Simulation summary

Q: What does DFT-PBEsol give for Bi2O2Se (I4/mmm) (+2.25% biaxial strain in the (001) plane, other dimensions held)?
A: The calculated electronic band gap is 0.17 eV.

Q: What does DFT-PBEsol give for matlockite-type SrFCl (P4/nmm) (remark: without LO-TO splitting)?
A: The highest phonon wavenumber at q = 0 (without LO–TO splitting) is 309 1/cm.

Task: estimate the revTPSS result for L21 GaNi2Ti.
Answer: calculated electronic band gap 0.00 eV

Task: estimate the DFT-PBE result for MoWCSi (P3m1).
Answer: V/N 12.6 Å³/atom

Q: What does DFT-PBEsol give for Ga3Sr3Si2GeH3 (R3) (remark: doubtful)?
A: The direction-averaged hole mass m_h (harmonic mean) is 0.416 m0.

Experimentally, Sc (P63/mmc) at ambient pressure has a volume of 24.97 Å³/atom (diffraction).
Task: estimate the DFT-PBEsol result for hcp Sc (P6_3/mmc) (at p = 3 GPa).
Answer: V/N 22.5 Å³/atom

Task: estimate the DFT (r2SCAN) result for WHfC2 (P-6m2).
Answer: D(E) averaged from about 0.2 eV below to about 0.2 eV above E_F 0.532 states/eV per atom, average electron speed at the Fermi level 3.381 10⁵ m/s, direction-averaged Drude plasma frequency 4.073 eV, basal-plane Drude plasma energy ħω_p 4.522 eV, Drude ħω_p (c-axis component) 2.978 eV and directionally averaged resistivity–mean free path product 12.27 10⁻¹⁶ Ω m²

Experimentally, InAgO2 (delafossite, R-3m) has an electron mobility of 1.4 cm²/(V s) (film, 3.3e+20 carriers per cm³, 298 K, Hall mobility, Sn-doped, degenerate n-type) and an electron mobility of 1.4 cm²/(V s) (film, 3.3e+20 carriers per cm³, 298 K, Hall mobility, n-type, Sn doped).
Task: estimate the PBEsol on HSE06 bands with spin–orbit coupling result for delafossite InAgO2 (remark: doubtful).
Answer: 300 K electron mobility averaged over x, y and z 332.6 cm2/V·s, electron mobility (⊥ c, 300 K) 295.2 cm2/V·s, c-axis electron mobility μ_n (300 K) 407.4 cm2/V·s, 300 K electron mobility averaged within the strain plane 295.2 cm2/V·s, electron mobility μ_e normal to the strain plane at room temperature 407.4 cm2/V·s and p-type carrier mobility at room temperature (orientational average) 16.97 cm2/V·s

Experimentally, In2ZnS4 (Fd-3m) has a band gap of 2.4 eV (spinel, 80 K, photoluminescence and resonant Raman).
Task: estimate the HSE06@PBE result for cubic In2ZnS4.
Answer: calculated electronic band gap 2.36 eV

Task: estimate the DFT-PBEsol result for BiAu2 (Fd-3m).
Answer: D(E) averaged from about 0.4 eV below to about 0.4 eV above E_F 0.247 states/eV per atom and ω_max(Γ) of the simulation cell 188.8 1/cm

Q: What does DFT-PBE give for Al2InScN4 (P4mm)?
A: The direction-averaged hole mass m_h (harmonic mean) is 0.559 m0.

In the lab, unstrained AlAs (zincblende, F-43m) shows an electron mass of 0.35 m_e (X minimum).
Q: What does DFT-PBEsol give for AlAs (ε_biax = +1% in the (111) plane)?
A: The electron band mass is 0.32 m0.

Task: estimate the DFT-PBEsol result for Cu3Au-type SnPt3.
Answer: Poisson's ratio ν_H in the Hill approximation 0.367, polycrystalline longitudinal elastic wave velocity v_l 4.204 km s⁻¹, transverse elastic wave velocity in the polycrystal 1.927 km s⁻¹ and Debye temperature Θ_D from the average sound velocity 256.2 K

As measured, NiSi2 (Fm-3m) at ambient pressure has a plasma energy of 4.6 eV.
Q: What does DFT (r2SCAN) give for CaF2-type NiSi2 (at p = 10 GPa)?
A: The D(E) averaged from about 0.2 eV below to about 0.2 eV above E_F is 0.260 states/eV per atom, the average electron speed at the Fermi level is 6.347 10⁵ m/s, the direction-averaged Drude plasma frequency is 5.209 eV and the directionally averaged resistivity–mean free path product is 14.48 10⁻¹⁶ Ω m².

Q: What does DFT (LDA) give for tetragonal HfH2 (ε_biax = -1.6% in the (001) plane)?
A: The resistivity–mean free path product in the basal plane is 17.41 10⁻¹⁶ Ω m², the product of resistivity and electron mean free path along the c direction is 16.23 10⁻¹⁶ Ω m², the strain-induced change in total energy is 2.926 meV atom⁻¹ and the mean in-plane stress σ_∥ (positive = tensile) is -3.074 GPa.

Experimentally, unstrained Ti (P63/mmc) has a resistivity of 43 μΩ cm (295 K).
Q: What does DFT-PBEsol give for omega-phase Ti (shear strain of +2.25% between the [11-20] and [0001] directions)?
A: The bulk resistivity at room temperature is 52.1 μΩ cm.